{"formula": "In3GaAl4As8", "sg": "Pm, monoclinic", "xc": "HSE06", "volume per atom [Å³ per atom]": 24.8}
{"formula": "PdCu5Zn6", "sg": "Cmmm, orthorhombic", "xc": "r²SCAN+D3(BJ)", "volume per atom [Å³ per atom]": 12.5}
{"formula": "LiY", "sg": "Cmmm, orthorhombic", "xc": "HSE06", "volume per atom [Å³ per atom]": 26.1}
{"formula": "Hf3TiPt18In2", "sg": "I4mm", "xc": "PET-OMAD-S (machine-learned potential)", "volume per atom [Å³ per atom]": 15.7}
{"formula": "Ba8Cu5AuZn2", "sg": "Fmm2, orthorhombic", "xc": "HSE06", "volume per atom [Å³ per atom]": 36.0}
{"formula": "TlGaSe2", "sg": "I4/mcm", "xc": "PBEsol+D3", "volume per atom [Å³ per atom]": 25.1, "experiment": "volume = 26.01 Å³/atom (diffraction)"}
{"formula": "TlCdF2Br", "sg": "P4mm", "xc": "r²SCAN+rVV10", "volume per atom [Å³ per atom]": 23.6}
{"formula": "LaZnSi", "sg": "Cmcm", "xc": "PBEsol", "volume per atom [Å³ per atom]": 21.7}
{"formula": "Fe2Co3Pd2", "sg": "C2/m, monoclinic", "xc": "EAM (force field)", "volume per atom [Å³ per atom]": 12.5}
{"formula": "Mo5WGe6Si6", "sg": "Amm2", "xc": "r²SCAN+rVV10", "volume per atom [Å³ per atom]": 14.1}
{"formula": "Cs2Rb2Na8As3P", "sg": "Fmm2, orthorhombic", "xc": "HSE06", "volume per atom [Å³ per atom]": 32.5}
{"formula": "Ga3P2As", "sg": "Cc, monoclinic", "xc": "r²SCAN+D4", "volume per atom [Å³ per atom]": 20.8}
{"formula": "Mg3Gd", "sg": "Fm-3m", "xc": "PBEsol", "remark": "not the ground state", "volume per atom [Å³ per atom]": 24.1, "experiment": "volume = 24.41 Å³/atom (diffraction)"}
{"formula": "chalcostibite CuSbS2", "sg": "Pnma", "xc": "PET-MAD-S 1.6 (machine-learned potential)", "volume per atom [Å³ per atom]": 20.9, "experiment": "volume = 20.69 Å³/atom (diffraction)"}
{"formula": "Cs2CdTe2", "sg": "Ibam, orthorhombic", "xc": "HSE06", "volume per atom [Å³ per atom]": 46.6}
{"formula": "Hg3TeSe2", "sg": "Pm, monoclinic", "xc": "PET-OMat-S+D3(BJ) (machine-learned potential)", "volume per atom [Å³ per atom]": 31.4}
{"formula": "SrCuSb", "sg": "P63/mmc, hexagonal", "xc": "r2SCAN", "volume per atom [Å³ per atom]": 26.1}
{"formula": "Au4ZnGe", "sg": "Fddd", "xc": "PET-OMat-S (machine-learned potential)", "remark": "doubtful: it relaxed to a cell whose proportions differ from the given one's by over 8%", "volume per atom [Å³ per atom]": 19.0}
{"formula": "FrRbK2Cl4", "sg": "P2/m, monoclinic", "xc": "PET-MAD-S 1.6 (machine-learned potential)", "volume per atom [Å³ per atom]": 36.2}
{"formula": "TiS2I2", "sg": "P-1", "xc": "PET-OMat-S+D3(BJ) (machine-learned potential)", "volume per atom [Å³ per atom]": 26.7}
{"formula": "Cs2K2Zn4Sb3P", "sg": "Cm, monoclinic", "xc": "PBEsol", "volume per atom [Å³ per atom]": 31.1}
{"formula": "Ir8Co", "sg": "I4/mmm, tetragonal", "xc": "r2SCAN", "volume per atom [Å³ per atom]": 13.8}
{"formula": "Sn4OF6", "sg": "P212121, orthorhombic", "xc": "r2SCAN", "volume per atom [Å³ per atom]": 19.5}
{"formula": "Zr4Zn2InGa", "sg": "Cmmm, orthorhombic", "xc": "PBEsol", "volume per atom [Å³ per atom]": 18.8}